Computed values

- W3Se2Te4 [P-6m2]: rVV10 mean atomic volume 25.4 Å3/atom
- Mn3Ta2Hf [P4/mmm]: MACE-MPA-0 (machine-learned potential) mean atomic volume 14.7 Å3/atom
- C4H12F4O2Se2Sn2 [P-1]: r2SCAN+D3(BJ) mean atomic volume 11.8 Å3/atom
- Sr3V2O8 [C2]: PET-OMAD-S+D3(BJ) (machine-learned potential) mean atomic volume 13.4 Å3/atom; vs experiment: Sr3V2O8 (R-3m): volume 14.10 Å³/atom (diffraction)
- ZnTa2 [Fmmm]: r²SCAN mean atomic volume 16.8 Å3/atom
- Sc4NO3 [Pm-3m]: vdW-DF-C09 mean atomic volume 10.9 Å3/atom
- CsTl2OCl [P4/mbm]: GAM mean atomic volume 33.5 Å3/atom
- Al3Ti2Hf2 [P6/mmm], -1.5% uniaxial strain along [1-100]: GGA-PBEsol mean atomic volume 17.1 Å3/atom
- CrMn7 [I4/mmm]: MACE-MPA-0 (machine-learned potential) mean atomic volume 11.2 Å3/atom
- La4Ge2SSe [Cmmm], at 0.5 GPa: GGA-PBEsol mean atomic volume 27.4 Å3/atom
- C6H5ClN2 [P-1]: HSE06+D3(BJ) (remark: doubtful: the cell isn't fully relaxed) mean atomic volume 11.5 Å3/atom; vs experiment: volume 12.61 Å³/atom (123 K, diffraction)
- Fe5Hf [F-43m], -2% biaxial strain in the (001) plane: PET-OMat-S (machine-learned potential) mean atomic volume 12.6 Å3/atom
- Ni2PdPtFe4 [Cmmm]: r2SCAN+rVV10 mean atomic volume 12.4 Å3/atom
- AgRh7 [Fm-3m], +2.4% biaxial strain in the (001) plane: r2SCAN+rVV10 mean atomic volume 14.3 Å3/atom
- MnFe2B4 [Immm]: DFT-LDA (remark: doubtful) mean atomic volume 7.3 Å3/atom
- Fe2S3N [C2/m], C2/m order with 0% unlike pairs: GGA-PBEsol mean atomic volume 12.3 Å3/atom
- RuZr2Ge2 [P4/mbm], -1% uniaxial strain along [110]: HSEsol mean atomic volume 16.8 Å3/atom
- CsB3S5 [P1]: r²SCAN mean atomic volume 23.8 Å3/atom
- CdGePAs [P1]: HSE mean atomic volume 23.8 Å3/atom
- CdSb2 [Pa-3]: GGA-PBEsol mean atomic volume 28.0 Å3/atom
- B2 MoW: optB88-vdW mean atomic volume 15.9 Å3/atom
- Hf3ZrO8 [R-3m], at 15 GPa: GGA-PBEsol mean atomic volume 10.1 Å3/atom
- Hf2ZrS [Cmcm]: BEEF-vdW mean atomic volume 19.2 Å3/atom
- NiCoCr6V2Nb2 [P2/m]: r2SCAN+rVV10 mean atomic volume 12.6 Å3/atom